First-principles data

| formula | space group | case | functional | remark | result | experiment |
|---|---|---|---|---|---|---|
| B2 CoFe | Pm-3m, No. 221 | (001) in-plane biaxial strain of -2% | GGA-PBE | - | density 8.444 g cm⁻³; mean nearest-neighbour (NN) spacing 2.449 Å; shortest bond length from Fe to its first coordination sphere 2.449 Å; distance from iron to the furthest atom in its first coordination sphere 2.449 Å; (001) out-of-plane strain 2.447 % | unstrained CoFe (wairauite, Pm-3m): density 8.23 g/cm³ (calculated from X-ray cell) |
| Ga₆Se₅S | Cm, No. 8 | - | DFT-LDA | - | electron band mass 0.12 m_e | - |
| ordered Ga₀.₆₂₅Al₀.₃₇₅As₀.₂₅Sb₀.₇₅ | Pm, No. 6 | - | GGA-PBEsol | - | E_f -0.14 eV atom⁻¹ | - |
| ordered Cd₀.₅Zn₀.₅Se₀.₅Te₀.₅ | R3m, No. 160 | +0.5% strain applied along the [1-100] axis | HSE06@PBE | - | computed direct gap Eg,dir 1.512 eV | - |
| HfCoNiSi₂ | I-4m2, No. 119 | +1.5% (100) biaxial strain, out-of-plane dimension fixed | GGA-PBE | - | density of states within about 0.2 eV of the Fermi energy 0.533 states/eV per atom; electron spin polarization in an energy window around EF 7.29 %; largest atomic spin magnetic moment 0.598 μB | - |
| GeSi3 | P-6m2 | +0.75% biaxial strain in the (11-20) plane | GFN1-xTB (tight binding) | - | lowest zone-center optical phonon frequency (negative if imaginary) 61.91 cm^-1 | - |
| GeSi₃C₃Sn | P3m1, No. 156 | - | GGA-PBEsol | - | density of states within about 0.2 eV of the Fermi energy 0.154 states/eV per atom | - |
| HfAg₃ | P6₃/mmc, No. 194 | - | PET-OMat-S (machine-learned potential) | - | E_f 0.13 eV atom⁻¹ | - |
| Li₂AgSb | Cmcm, No. 63 | +2.4% (001) biaxial strain, out-of-plane dimension fixed | HSE06@PBE | - | computed VBM–CBM gap 0.69 eV | - |
| HfSn₂S₅Se | - | atomically thin sheet, biaxial strain ε∥ = +0.75% | SCAN | doubtful | CBM depth below vacuum 5.67 eV | - |
| BN (boron nitride) | P-6m2, No. 187 | (0001) in-plane biaxial strain of +2% | DFT-LDA | without LO-TO splitting | highest optical phonon frequency at Γ 1289 cm^-1 | unstrained BN (hexagonal, P63/mmc): highest zone-centre phonon 1370 cm⁻¹ (Lorentz oscillator parameters from literature infrared data) |
| ZrSnS₄ | Cmmm, No. 65 | - | GGA-PBEsol | - | V/N 22.8 A^3/atom | - |
| BaAl2PbO6 | P4/mmm | - | MACE-MPA-0 (machine-learned potential) | - | V/N 11.8 A^3/atom | - |
| LiTi₃Se₆ | P-3m1, No. 164 | (0001) in-plane biaxial strain of +2.4% | PBE+D3(BJ) | - | V/N 20.1 A^3/atom | - |
| SnO (tin(II) oxide) | Cmc2₁, No. 36 | 1 GPa | HSE06@PBE | - | computed direct gap Eg,dir 2.186 eV | SnO (P4/nmm) at ambient pressure: smallest direct gap 2.5 eV |
| ordered GeS₀.₅Se₀.₅ | R-3m, No. 166 | - | r2SCAN meta-GGA | - | E_f -0.14 eV atom⁻¹ | - |
| stishovite (silicon(IV) oxide) | - | sheared by +1.2% between the [100] and [001] axes | non-SCC DFTB (tight binding) | - | E_strain 0.947 meV/atom; τ_shear 3.378 GPa | - |
| HfVO4 | I-4m2 | -2% biaxial strain in the (001) plane | GGA-PBE | - | net spin moment 0.17 μB per atom | - |
| ordered PdTeSe₀.₅S₀.₅ | P3m1, No. 156 | P3m1 ordering, 25% unlike pairs | PBE+D3(BJ) | - | V/N 20.6 A^3/atom | - |
| double perovskite barium nickel tungstate | - | - | GGA-PBEsol | - | V/N 12.8 A^3/atom | volume 13.11 Å³/atom (diffraction) |
| MoSi | Cmmm, No. 65 | - | r2SCAN meta-GGA | - | V/N 14.2 A^3/atom | - |
| ordered Ba₀.₅Sr₀.₅SnSe₃ | Imm2, No. 44 | - | r2SCAN meta-GGA | - | cell parameter a 7.356 Å; cell length b 10.49 Å; length of lattice vector c 7.533 Å; density 5.348 g cm⁻³; mean nearest-neighbour (NN) spacing 2.799 Å | - |
| HfMo3N4 | P-3m1 | - | r2SCAN meta-GGA | - | E_f -0.70 eV atom⁻¹ | - |
| MnFeCoSn | F-43m, No. 216 | - | GGA-PBEsol | - | mean nearest-neighbour (NN) spacing 2.549 Å; cell parameter a 5.888 Å; mean distance d_avg of the 8 nearest atoms from the Sn site 2.549 Å | a = 5.999 Å (powder XRD) |
| AlB₃As₂P₂ | Pmm2, No. 25 | - | GFN1-xTB (tight binding) | - | V/N 17.4 A^3/atom | - |
| Ga₂AlP₃ | Cmc2₁, No. 36 | Cmc21 ordering, 33% unlike pairs | MACE-MPA-0 (machine-learned potential) | - | energy relative to the Cmc21 ordering with 44% unlike pairs 0.815 meV/atom | - |
| ordered WGe₀.₅Si₁.₅ | Cmmm, No. 65 | ε = -3% along [100], all other strain components zero | SevenNet-0 (machine-learned potential) | - | E_strain 9.672 meV/atom; uniaxial normal stress (compression negative) -7.573 GPa | - |
| AuBSe₂ | P3m1, No. 156 | (0001) in-plane biaxial strain of -4.5% | WC | doubtful | ⟨vF⟩ 10.63 10⁵ m/s | - |
| GeSSe | - | atomically thin sheet | HSE06 hybrid DFT | doubtful | CBM depth below vacuum 5.64 eV | - |
| PbVP₂O₈ | C2/c, No. 15 | - | PBE+U | - | largest atomic spin magnetic moment 1.030 μB | - |
| PbZrO₃ (lead(II) zirconate) | Amm2, No. 38 | - | DFT-LDA | - | V/N 13.9 A^3/atom | volume 14.36 Å³/atom (diffraction) |
| TiBi2AlO6 | R-3 | +2.4% biaxial strain in the (0001) plane, other dimensions held | GGA-PBEsol | - | mean nearest-neighbour (NN) spacing 2.061 Å; shortest bond length from Ti to its first coordination sphere 2.049 Å; distance from titanium to the furthest atom in its first coordination sphere 2.049 Å | - |